First-principles data

Within r²SCAN, CoAl$_{2}$ in P$\bar{3}$m1 is found to have a formation enthalpy of -0.17 eV/atom.
Within LDA, SnZn$_{2}$Se$_{2}$Te in P3m1 (remark: doubtful: it relaxed to a cell whose proportions differ from the given one's by over 8%) is found to have a calculated electronic band gap of 0.00 eV.
Within PBE, hexagonal close-packed Pt ((0001)-plane biaxial strain: +1.5%) is found to have a density of electronic states g(E) within roughly 0.2 eV on either side of the Fermi level of 2.217 states/eV per atom, a mean Fermi velocity ⟨v$_{F}$⟩ of 3.160 10⁵ m/s and a mean in-plane stress σ$_{∥}$ (positive = tensile) of 4.762 GPa.
Within PET-MAD-S 1.6 (machine-learned potential), Pt6InSb in P4/mmm is found to have a V/N of 16.4 Å3/atom.
HfNb$_{3}$Si$_{3}$Ge in Pm (+0.5% uniaxial deformation along [010]) was studied in PET-MAD-S 1.6 (machine-learned potential), where its V/N equals 16.0 Å3/atom.
MgZnGa$_{4}$O$_{8}$ in F$\bar{4}$3m was studied in GFN1-xTB (tight binding) (remark: without LO-TO splitting), where its highest Γ-point phonon frequency equals 523 cm^-1.
Within PET-MAD-S 1.6+D3(BJ) (machine-learned potential), ordered Ga$_{0.625}$Al$_{0.375}$Te in P3m1 is found to have an elastic stiffness coefficient c$_{44}$ of 9.18 GPa.
A two-dimensional (2D) nanosheet of SnSSe was studied in LDA (remark: doubtful), where its ionisation energy equals 6.14 eV.
Within PBE, RbBiO2 in R-3m is found to have a formation enthalpy of -1.23 eV/atom.
Within PBEsol, Ge3C2Si in P63/mmc (remark: without LO-TO splitting) is found to have a highest Γ-point phonon frequency of 393 cm^-1.
Within LDA, ordered Si$_{0.5}$Ge$_{0.5}$ in R$\bar{3}$m (remark: without LO-TO splitting) is found to have a highest Γ-point phonon frequency of 471 cm^-1. When Si0.5Ge0.5 (diamond-type random alloy, Fd-3m) is measured, the highest zone-centre phonon is 490 cm⁻¹ (film, 300 K, Raman scattering).
AlB2-type LuB$_{2}$ was studied in AM05, where its density of electronic states g(E) within roughly 0.2 eV on either side of the Fermi level equals 0.296 states/eV per atom and its mean Fermi velocity ⟨v$_{F}$⟩ equals 6.878 10⁵ m/s.
Within GW (G0W0@PBE), hexagonal Na$_{3}$Sb ((0001)-plane biaxial strain: +1.5%) is found to have a calculated electronic band gap of 0.99 eV. As measured, unstrained Na3Sb (α, P63/mmc) has a band gap of 1.1 eV.
Within PBE, Ga3Al3P4As2 in Pmm2 is found to have a calculated direct gap E$_{g}$,dir of 1.447 eV.
Within CHGNet 0.3.0 (machine-learned potential), rutile-type ZrO2 in P42/mnm (on the lattice of SnO2) is found to have a lowest q = 0 optical phonon frequency ν$_{opt}$ (minus sign if imaginary) of 92.02 cm^-1.
Within RPBE, Cs$_{2}$RbYF$_{6}$ in Fm$\bar{3}$m is found to have a calculated direct gap E$_{g}$,dir of 6.547 eV.
Within PBEsol, β-Zr in Im-3m (at 1 GPa) is found to have a density of electronic states g(E) within roughly 0.2 eV on either side of the Fermi level of 1.800 states/eV per atom and a mean Fermi velocity ⟨v$_{F}$⟩ of 4.034 10⁵ m/s.
Within PBE, Au$_{2}$CuSn$_{3}$ in C2/m is found to have a formation enthalpy of -0.14 eV/atom.
MgTa$_{2}$O$_{6}$ in P4$_{2}$/mnm was studied in PBEsol, where its formation enthalpy equals -2.94 eV/atom.
Within HSE06@PBE, ordered In$_{0.5}$Al$_{0.5}$Sb in Cm ((010)-plane biaxial strain: -0.75%) is found to have a calculated direct gap E$_{g}$,dir of 1.074 eV.
Within HSE06@PBE, a two-dimensional (2D) nanosheet of MoSSe (biaxial strain ε$_{∥}$ = +2.4%) is found to have an EA of 3.83 eV.
Within r²SCAN, SnGa$_{4}$Se$_{7}$ in Pc is found to have a V/N of 27.1 Å3/atom. In the lab, it shows a volume of 26.25 Å³/atom (293 K, diffraction).
Ag$_{3}$Co$_{3}$Sn$_{2}$ in R$\bar{3}$m was studied in r²SCAN, where its calculated electronic band gap equals 0.00 eV.
WVO$_{4}$ in Cmmm (-3% uniaxial deformation along [100]) was studied in PBEsol, where its lattice parameter along the a axis equals 6.428 Å, its b equals 6.769 Å, its c equals 2.832 Å, its density equals 8.054 g/cm3, its mean distance to the closest neighbouring atom equals 1.924 Å and its shortest V nearest-neighbour distance equals 1.928 Å.
Within PET-MAD-S 1.6 (machine-learned potential), ordered SnS$_{1.25}$Se$_{0.75}$ in Cm is found to have a V/N of 24.9 Å3/atom.
Within PBE, Rb$_{2}$S$_{3}$ in Cmc2$_{1}$ ((100)-plane biaxial strain: +0.5%) is found to have an average electron effective mass of 0.66 m₀.
Within MS2, CaPbSn$_{2}$O$_{6}$ in P4/mmm is found to have a formation enthalpy of -1.95 eV/atom.
A two-dimensional (2D) nanosheet of TiSTe (uniaxially strained by +3% along a shortest lattice vector, transverse dimensions unchanged) was studied in r2SCAN+SOC (remark: doubtful), where its work function Φ equals 5.00 eV.
ordered Hf$_{0.75}$Zr$_{0.25}$O$_{2}$ in P$\bar{4}$2m ((001)-plane biaxial strain: +2.4%) was studied in LDA, where its calculated direct gap E$_{g}$,dir equals 3.897 eV.
Within PBEsol, BaSrHf2O6 in Fm-3m is found to have a B$_{0}$ of 175 GPa.
MgSe$_{2}$O$_{5}$ in C2/c was studied in mBJ, where its calculated direct gap E$_{g}$,dir equals 4.513 eV.
Within r²SCAN, TaNbO$_{5}$ in Pmc2$_{1}$ (+3% biaxial (010) strain at constant perpendicular cell length) (remark: doubtful) is found to have an average electron effective mass of 1.10 m₀.